* Li2ClF (space group P4/mmm): revTPSS softest optical mode frequency at q = 0 (negative if unstable) -247.2 cm^-1
* rock-salt TaC (space group Fm-3m), +1% uniaxial strain along [111]: PET-MAD-S 1.6 (machine-learned potential) E<sub>strain</sub> 0.786 meV per atom, uniaxial stress (tension positive) 2.331 GPa
* cubic CaZrO3 (space group Pm-3m): PBEsol lattice parameter a 4.095 Å, ρ 4.335 g/cm^3, mean nearest-neighbour (NN) spacing 2.217 Å, shortest center-to-vertex distance in the Ca coordination polyhedron 2.896 Å, longest Ca bond length in the first coordination shell 2.896 Å; vs experimental value: a = 4.02 Å (diffraction); CaZrO3 (perovskite type, Pnma): density 4.621 g/cm³ (X-ray cell volume)
* ilmenite cadmium metastannate (space group R-3, #148): MS2 (remark: doubtful) m<sub>h</sub>* (harmonic average over directions) 2.572 m_e
* TaNb4C5 (space group R-3m): LDA (VWN) calculated bandgap energy 0.0 eV
* lithium ferrophosphate (space group Pnma, #62), -3% (001) biaxial strain: PBEsol (remark: not the ground state) net magnetic moment μ 0.6 μB/atom; vs experimental value: unstrained LiFePO4 (orthorhombic olivine, Pnma): saturation moment per atom 0.6286 μB (single crystal, in a saturating field, 5 K, pulsed-field magnetization)
* Mg<sub>2</sub>CaHgO<sub>4</sub> (space group R3m, #160), P = 10 GPa: r2SCAN+D3(BJ) (remark: doubtful) m<sub>h</sub>* (harmonic average over directions) 1.514 m_e
* SnCSi<sub>6</sub> (space group P-42m, #111), -1% (001) biaxial strain: PBE out-of-plane strain normal to (001) 0.868 %
* zinc-blende HfC (space group F-43m), at 12 GPa: HSE06@PBE calculated bandgap energy 0.7 eV
* YZr<sub>2</sub>Ni<sub>3</sub>Al<sub>3</sub> (space group Cm, #8): LDA (remark: doubtful: it includes the strain energy of another functional's geometry) relative energy E<sub>rel</sub> (reference: Amm2 ordering) -6.830 meV per atom
* Sc2InN3 (space group Immm), -1% uniaxial strain along [010]: PBE lattice parameter a 3.262 Å, b 4.543 Å, lattice parameter c 9.718 Å, ρ 5.691 g/cm^3, mean nearest-neighbour (NN) spacing 2.243 Å, shortest center-to-vertex distance in the In coordination polyhedron 2.271 Å
* PbCd<sub>2</sub>SeTe<sub>2</sub> (space group Cm, #8): HSE06@PBE calculated bandgap energy 1.3 eV